Task: estimate the HSE06+D3 result for Cu (Fm-3m).
Answer: Debye characteristic temperature 381 K
As measured, it has a Debye temperature of 344 K (fcc).

Task: estimate the LAK result for Tl4Ta2S11 (P-1, no. 2).
Answer: V/N 28.3 Å³/atom
Experiment gives it a volume of 25.74 Å³/atom (diffraction).